Q: What does DFT-r2SCAN give for K2NiF4-type Ba<sub>2</sub>ZrS<sub>4</sub>?
A: The a is 4.982 Å and the cell length c is 15.824 Å.
As measured, Ba2ZrS4 (I4/mmm) has a = 4.854, c = 15.911 Å (single crystal, 100 K, single-crystal X-ray diffraction).

Q: What does HSEsol give for H2 O7 Ti3 (C2/m)?
A: The a is 15.983 Å, the b-axis length is 3.709 Å, the cell length c is 9.307 Å and the β angle is 99.56 °.

Task: estimate the rVV10 result for CuSe3Br (Pmna).
Answer: a 14.630 Å, b-axis length 4.615 Å and cell length c 7.744 Å
Experimentally, CuSe3Br (Pmna) has a = 14.363, b = 4.488, c = 7.696 Å (diffraction, on the paper's own axes).

Q: What does r²SCAN0 give for Li<sub>2</sub>SO<sub>4</sub>·H<sub>2</sub>O (P2<sub>1</sub>)?
A: The a is 5.427 Å, the b-axis length is 4.799 Å, the cell length c is 8.095 Å and the β angle is 107.22 °.
Experimentally, it has a = 5.448, b = 4.834, c = 8.141 Å (single crystal, 90 K, single-crystal X-ray diffraction, on the paper's own axes).